At the PBEsol level, Ni1 Si2 Sr1 (#166) (remark: without LO-TO splitting) shows a highest zone-center phonon frequency of 327 cm-1.
At the optPBE-vdW level, SnMoS4 (Cm) shows a formation energy of -0.46 eV/atom.
At the HSE06 level, Ag3 Al5 (#187) (remark: doubtful) shows a density of states within about 0.2 eV of the Fermi level of 0.280 states/eV per atom.
At the PBEsol level, Ag1 Pt1 Sc2 (#123) (remark: doubtful) shows a density of states within about 0.2 eV of the Fermi level of 0.729 states/eV per atom.
At the PET-OMAD-S+D3(BJ) (machine-learned potential) level, Ba1 O6 S1 Se1 (#146) (+1.6% biaxial strain in the (0001) plane) shows a lowest optical phonon at the zone centre (negative if imaginary) of 43.36 cm⁻¹.
At the MACE-MPA-0+D3(BJ) (machine-learned potential) level, Al1 N4 Sc1 Y2 (#47) shows a formation energy of -1.54 eV/atom.
At the HSE03 level, wurtzite SiC shows a calculated band gap of 2.96 eV. In experiments on it, the band gap is 3.3 eV (2H, indirect).
At the HSE06 level, rock-salt ZrC (#225) (+1.5% biaxial strain in the (110) plane) shows a calculated band gap of 0.00 eV.
At the PET-OMAD-S (machine-learned potential) level, Sc1 W4 Zr1 (#216) (-0.75% biaxial strain in the (111) plane) shows a lowest optical phonon at the zone centre (negative if imaginary) of 138.7 cm⁻¹.
According to PET-OMat-S (machine-learned potential), RhCuGa2 (I-4m2) has a bulk modulus of 138 GPa.
According to PBEsol, As1 Au2 (#71) has an electron-phonon coupling constant λ of 0.955 and an electrons' mean free path at 300 K of 3.949 nm.
According to HSE06, Al1 Pt2 Rh1 (#123) has an elastic Debye temperature of 385.6 K.
According to HSE06, coesite (SiO2) (+2.4% biaxial strain in the (100) plane, other dimensions held) has a calculated band gap of 7.42 eV. Measurements on unstrained SiO2 (hexagonal, P3121) find a band gap of 8.9 eV (direct).
At the r2SCAN level, Sc3Ru2Pt (P4/mmm) (remark: doubtful) shows a Drude plasma energy (mean over directions) of 4.989 eV and a Drude plasma energy (in the basal plane) of 4.989 eV.
According to GFN1-xTB (tight binding), WMoS4 (P-6m2) (-3% uniaxial strain along [11-20], other dimensions held) (remark: doubtful: it relaxed to a cell whose proportions differ from the given one's by over 8%) has an energy relative to the unstrained cell of 9.316 meV/atom and a uniaxial stress, positive in tension of -6.013 GPa.
At the M11 level, PtS (P42/mmc) (-1.5% biaxial strain in the (100) plane) shows a calculated band gap of 6.16 eV. When unstrained PtS (P42/mmc) is measured, the optical gap is 0.8 eV (300 K, direct).
According to AM05, Mg1 O6 V2 (#12) has a lowest optical phonon at the zone centre (negative if imaginary) of 112.4 cm⁻¹.
According to SCAN+rVV10, Lu4Se5S (P-1) (remark: doubtful: the cell isn't fully relaxed) has a volume of 25.6 Å³/atom.
According to HSE12s, Cu2 Li1 S4 Sb1 (#82) has a calculated band gap of 1.77 eV.
According to PBEsol, Bi1 F4 K1 (#123) has a calculated band gap of 3.59 eV.
At the PBEsol level, ScCo2BSi (I4mm) shows a resistivity times mean free path, ρλ (in the basal plane) of 14.18 10⁻¹⁶ Ω m², a resistivity times mean free path, ρλ (along c) of 7.607 10⁻¹⁶ Ω m², a Poisson's ratio (Hill average) of 0.240, a longitudinal speed of sound in a polycrystal of 7.806 km/s, a transverse speed of sound in a polycrystal of 4.565 km/s and an elastic Debye temperature of 668.7 K.
At the HSE06 level, Mg3HgS4 (Cmmm) (+5.4% shear strain between [100] and [010]) shows a calculated band gap of 1.10 eV.
According to HSE06, YZr3N4 (Pm-3m) (remark: doubtful: it includes the strain energy of another functional's geometry) has a formation energy of -1.82 eV/atom.
At the PET-MAD-S 1.6 (machine-learned potential) level, Ag1 Cd1 Hf1 Zr1 (#99) (remark: doubtful: it relaxed to a cell whose proportions differ from the given one's by over 8%) shows a shear modulus (Hill average) of 32.79 GPa, a Young's modulus (Hill average) of 87.10 GPa, an elastic constant C11 of 124.5 GPa, an elastic constant C12 of 44.89 GPa, an elastic constant C13 of 78.48 GPa and an elastic constant C33 of 113.8 GPa.
According to PET-MAD-S 1.6 (machine-learned potential), Mo1 Nb6 Pd1 (#139) (remark: without LO-TO splitting) has a highest zone-center phonon frequency of 213 cm-1.
According to PBEsol, Hg2 Mg2 Se1 Te3 (#156) (remark: without LO-TO splitting) has a highest zone-center phonon frequency of 267 cm-1.
At the r2SCAN level, Pt2Mo-type VNi2 (+3% uniaxial strain along [001]) shows a density of states within about 0.2 eV of the Fermi level of 0.817 states/eV per atom, a mean Fermi velocity of 3.515 10⁵ m/s, an energy relative to the unstrained cell of 7.743 meV/atom and a uniaxial stress, positive in tension of 7.184 GPa.
According to SevenNet-0 (machine-learned potential), BaSi2 (P6/mmm) (-1% biaxial strain in the (11-20) plane) has a volume of 25.5 Å³/atom. In the lab, unstrained BaSi2 (P6/mmm) shows a volume of 26.87 Å³/atom (diffraction).
According to PBEsol, ScNi2Ga2 (I4/mmm) (remark: doubtful: the cell is unstable against strain in DFT) has an elastic constant C11 of 111.1 GPa, an elastic constant C12 of 137.0 GPa, an elastic constant C13 of 114.7 GPa, an elastic constant C33 of 186.6 GPa and an elastic constant C44 of 57.04 GPa.
According to vdW-DF3-opt1, Al3 Cu1 Ti2 (#65) has a formation energy of -0.40 eV/atom.
At the LDA level, Mg2 Pb4 S1 Se4 Te1 (#12) shows a formation energy of -0.68 eV/atom.
According to MACE-MPA-0 (machine-learned potential), Ag1 Cu1 Ga4 (#123) has a lowest optical phonon at the zone centre (negative if imaginary) of 62.42 cm⁻¹.